Computed values

GGA-PBEsol gives tetragonal KCdSb (P4/nmm, tetragonal) ((001) plane strained biaxially by -1%) a volume per atom of 30.8 A^3/atom.

GW (G0W0@PBE) predicts that Si2N2O (Cmc21) (+1.2% biaxial strain in the (010) plane) has a computed E_gap of 6.86 eV.

GGA-PBEsol gives orthorhombic Mg10AlAs (Amm2, orthorhombic) (+2.4% uniaxial deformation along [010], cell otherwise fixed) a DOS within ~0.4 eV of EF of 0.396 states/eV per atom and an axial stress under uniaxial loading (tensile positive) of 1.609 GPa.

SevenNet-0+D3(BJ) (machine-learned potential) gives orthorhombic ordered Zr0.5Ti0.5O2 (Cmmm, orthorhombic) (under biaxial strain of -2.4% in the (100) plane, other dimensions fixed) a strain energy Es of 23.79 meV per atom and a mean in-plane stress (negative in compression) of -14.27 GPa.

rSCAN gives orthorhombic PdNi2 (Immm, orthorhombic) (+1.5% axial strain in the [001] direction) a net magnetic moment μ of 0.63 Bohr magnetons per atom.

GGA-PBEsol gives Ag2TaNbO6 (R-3) a direction-averaged hole mass mh (harmonic mean) of 1.676 m_0.

vdW-DF2 gives double perovskite MgLa2TiO6 (pressure: 12 GPa) a computed E_gap of 3.27 eV.

Experimentally, Si3N4 (P63/m) has a volume of 10.39 Å³/atom (150 K, diffraction). GFN1-xTB (tight binding) predicts that beta-Si3N4 has a volume per atom of 11.3 A^3/atom.

DFT-LDA gives tetragonal ordered Sn0.5Ge0.25Si0.25 (P-4m2, tetragonal) a computed E_gap of 0.00 eV.

r2SCAN+rVV10 gives tetragonal ordered Cs0.5Li0.5AuCl3 (I-4m2, tetragonal) (pressure: 1.5 GPa) a volume per atom of 26.4 A^3/atom.

Experiment gives BaZrO3 (Pm-3m) a volume of 14.73 Å³/atom (diffraction). AM05 predicts that cubic BaZrO3 has a volume per atom of 14.7 A^3/atom.

GGA-PBEsol gives monoclinic Nb3VC2N2 (Cm, monoclinic) a volume per atom of 10.4 A^3/atom.